When Cr2S3O12 in R-3 is calculated with r2SCAN with spin–orbit coupling, the magnetic anisotropy constant is -0.012 MJ/m³ and the magnetic anisotropy energy is -0.0082 meV per magnetic atom. When AgBiTe2 in Pnma is calculated with r2SCAN+rVV10, the band centre from the valence band top (filled shells, Te 5s) is -10.81 eV, the electrons per atom (filled shells, Te 5p) is 4.5 and the band centre from the valence band top (filled shells, Te 5p) is -2.29 eV. When Zn3AgTi2 in P4/mmm is calculated with r²SCAN, the interband ε2 (3 eV) is 13 and the interband ε2 (5 eV) is 9.6. When ZnNb3Ti6 in P21/m is calculated with r²SCAN, the states at the Fermi level per eV per atom of its element (Ti 3d) is 0.88, the states at the Fermi level per eV per atom of its element (Nb 4d) is 0.80 and the states at the Fermi level per eV per atom of its element (Zn 3d) is 0.014. When Ti3Rh4Au in P4/mmm is calculated with r²SCAN, the mean Bader basin volume (Ti) is 9.2 Å³, the mean Bader basin volume (Rh) is 18.1 Å³ and the mean Bader basin volume (Au) is 19.2 Å³. We ran GW (G0W0 from r2SCAN) on Mg4Bi2O9 in P-3c1 and found that its calculated least direct gap is 3.37 eV, its quasiparticle weight at valence top is 0.73, its quasiparticle weight at conduction bottom is 0.79, its calculated band gap with spin-orbit coupling is 3.36 eV and its calculated least direct gap with spin-orbit coupling is 3.40 eV. When IrFe2B in Cmcm is calculated with r²SCAN, the reflectance (450 nm) is 57 %, the reflectance (550 nm) is 59 %, the reflectance (633 nm) is 58 % and the reflectance (650 nm) is 58 %. We ran r²SCAN on ZnSc2Se in Cmcm and found that its width of hyperbolic range is 0.00 eV and its mean interband ε2 from 800 to 2500 nm is 32. When GaRuNi14 in Amm2 is calculated with r²SCAN, the states at the Fermi level per eV per atom of its element (Ni 3d) is 1.11, the states at the Fermi level per eV per atom of its element (Ru 4d) is 1.12, the states at the Fermi level per eV per atom of its element (Ga 4s) is 0.11 and the states at the Fermi level per eV per atom of its element (Ga 4p) is 0.19. We ran r2SCAN+rVV10 on Cs2Li2HfSe4 in C222 and found that its energy above hull is 16 meV/atom, its cohesive energy is 4.02 eV/atom, its density is 4.60 g/cm³ and its formation energy with spin-orbit coupling is -1.540 eV/atom. We ran r²SCAN on IrMgO4 in P21/c and found that its log moment slope with log volume is 1.10 and its hydrostatic bulk modulus is 167 GPa. When In8AuSr2 in P4/mmm is calculated with r²SCAN, the absorption of a small sphere in water (400 to 700 nm) is 13 μm²/μm³ and the absorption of a small sphere in water (700 to 1350 nm) is 2.6 μm²/μm³. We ran r²SCAN on K3Bi2As3O12 in C2/c and found that its mean Bader charge (K) is 0.87 e, its mean Bader charge (Bi) is 2.08 e, its mean Bader charge (As) is 2.80 e and its mean Bader charge (O) is -1.26 e. We ran r²SCAN on A15 GaMo3 in Pm-3n and found that its volume is 15 Å³/atom. As measured, it has a volume of 15.05 Å³/atom (2 K, diffraction). When Ga16Fe3Y4 in P4/mmm is calculated with r²SCAN, the electrons per atom (filled shells, Ga 4p) is 2.1 and the band centre from the Fermi level (filled shells, Ga 4p) is -3.49 eV. When InNi2Er4Ge4 in C2/m is calculated with r²SCAN, the states at the Fermi level is 0.28 per eV per atom.